With DFT-r2SCAN, we obtain for orthorhombic Ba2PdO3 (Immm) (under biaxial strain of +1.5% in the (001) plane) a lattice parameter a of 3.902 Å, a b of 4.166 Å, a c of 13.20 Å, a mass density of 6.642 g/cm³, a mean distance to the closest neighbouring atom of 2.249 Å and a shortest Pd–neighbor distance in the first coordination shell of 2.053 Å. Experimentally, Ba2PdO3 (Immm) has a = 3.836, b = 4.08, c = 13.335 Å (powder X-ray diffraction, on the paper's own axes).
Calculations on YScTa2O8 (P2) with DFT (LDA) yield a lattice parameter a of 4.964 Å, a b of 5.480 Å, a c of 5.129 Å, a mass density of 7.446 g/cm³, a mean distance to the closest neighbouring atom of 1.953 Å and an angle β between the conventional lattice vectors a and c of 94.51 °.